Calculated properties

AsSe (space group P21/c) by HSE06+D3(BJ) => computed band gap 1.82 eV; vs expt.: AsSe (amorphous): optical gap = 2.0 eV (approximate)
VPtS3Se (space group P3m1), spins alternating (10-10) planes by TM (remark: doubtful: it includes the strain energy of another functional's geometry) => energy relative to the ferromagnetic start 50.48 meV per V atom
Hg2Cd2S2TeSe (space group P1) by PBEsol => energy relative to the R3m order -6.876 meV/atom
CdZn5S4Te2 (space group R3) by DD-r2SCANH => computed smallest direct gap 2.461 eV
HoSCl (space group Pmmn), +0.75% uniaxial strain along [001] by SevenNet-0+D3(BJ) (machine-learned potential) => volume 25.6 Å³/atom
Cd5SnS5Te (space group P3m1), on the lattice of Pb5SnS5Te by PBEsol => mean distance to the nearest neighbour 2.562 Å, mean distance from the Cd site to its first shell of neighbours 2.978 Å
AlB3As4 (space group R3m) by HSE06 => volume 15.7 Å³/atom
CdHfF6 (space group P4/mmm) by SevenNet-0+D3(BJ) (machine-learned potential) => elastic constant C44 3.77 GPa, Poisson's ratio (Hill average) 0.309
CAsF5N2OS2 (space group P21/c) by HISS => computed smallest direct gap 4.454 eV
Al9In3N2 (space group P-3m1), on the lattice of Sc9In3N2 by WC => density of states within about 0.4 eV of the Fermi level 0.372 states/eV per atom
CsRb3Gd4O8 (space group R-3m) by HSE12 => net magnetic moment 1.75 μB/atom
Ga2S2Se (space group R-3m) by LDA => density of states within about 0.2 eV of the Fermi level 0.224 states/eV per atom
InGaAl8As4Bi6 (space group Pm), on the lattice of InGaAl8As4Sb6 by OFR2 => reflectance at 589 nm 40.53 %, refractive index at 589 nm 4.248, extinction coefficient at 589 nm 1.016, refractive index at 193 nm 0.913, extinction coefficient at 193 nm 2.277
KAg2BiCl6 (space group R-3) by r2SCAN => volume 30.7 Å³/atom
Na2Ba2UO2S4 (space group P-1), +2.4% uniaxial strain along [001] by PBEsol (remark: doubtful) => mean electron effective mass 6.31 m_e
Zr2WSi2 (space group P4/mbm), +0.8% biaxial strain in the (001) plane by TM => volume 16.9 Å³/atom
Rh7Cd (space group Fm-3m) by r2SCAN => density of states within about 0.2 eV of the Fermi level 1.137 states/eV per atom
U3O8 (space group P-62m) by r2SCAN => largest spin moment on one atom 0.593 μB
Ga2TeS (space group P4/mmm) by PBEsol => bulk modulus 65 GPa
Al8P5As3 (space group Amm2), Amm2 order with 54% unlike pairs by HISS => computed band gap 2.30 eV
Zn3SnHg2S6 (space group P1), -2.4% uniaxial strain along [100] by HSE06 => longest distance from Sn to its first shell of neighbours 2.883 Å, mean transverse strain 1.017 %
MgCd5SeTe5 (space group P3m1) by PET-OMat-S (machine-learned potential) => elastic constant C44 12.00 GPa, Poisson's ratio (Hill average) 0.330, longitudinal speed of sound in a polycrystal 3.221 km/s, transverse speed of sound in a polycrystal 1.621 km/s, elastic Debye temperature 165.8 K
C2H4N2S2 (space group P21/c), at 1 GPa by HSE06+D3(BJ) => computed smallest direct gap 3.279 eV
SmAuO3 (space group Pm-3m) by PBEsol => spin polarisation near the Fermi level 92.25 %, largest spin moment on one atom 5.339 μB
Au4Ni3 (space group Cm) by optB88-vdW => density of states within about 0.2 eV of the Fermi level 1.173 states/eV per atom, spin polarisation near the Fermi level -54.35 %, largest spin moment on one atom 0.315 μB
CdZr3N (space group Cmcm) by r2SCAN => formation energy -0.93 eV/atom
Sc2PdCu (space group P4/mmm) by LDA => density of states within about 0.2 eV of the Fermi level 0.734 states/eV per atom, mean Fermi velocity 4.754 10⁵ m/s
NaAlSe2 (space group I-42d) by MACE-MPA-0 (machine-learned potential) => volume 26.6 Å³/atom; vs expt.: NaAlSe2 (C2/c): volume = 24.88 Å³/atom (diffraction)
Cu3AgGa2Al2Te8 (space group C2), +1.6% biaxial strain in the (001) plane, other dimensions held by HSE06 => computed band gap 0.87 eV
TiMo3S2Te6 (space group P3m1) by r2SCAN => computed band gap 0.00 eV
AcCuF6 (space group R-3m) by TASK (remark: not the ground state) => largest spin moment on one atom 1.178 μB
Pt5S3Se6Te (space group P3m1), +2.25% biaxial strain in the (0001) plane by r2SCAN+D3(BJ) => lattice constant a 3.796 Å, lattice constant c 24.46 Å, density 9.099 g/cm³, mean distance to the nearest neighbour 2.509 Å, shortest distance from S to its first shell of neighbours 2.464 Å, longest distance from S to its first shell of neighbours 2.487 Å